compound; symmetry; case; method; remark; calculated direct band gap [eV]; experiment
ZnWO4; P2/c; -2% biaxial strain in the (100) plane; PBE0@PBE; -; 5.471; -
W2Mo2S3Se5; Pm; +1.2% biaxial strain in the (001) plane; DFT-LDA; -; 1.192; -
orthorhombic Li1 S1 Sc1 Te1; Pmm2, No. 25; (001) in-plane biaxial strain of -1%; r²SCAN0; doubtful: the step to a band edge, which was taken from another method's bands, may not hold here; 1.740; -
rhombohedral Pb2 S1 Se1; R-3m, No. 166; -; DFT (PBEsol); -; 0.185; PbS0.5Se0.5 (alloy, Fm-3m): band gap 0.33 eV (300 K)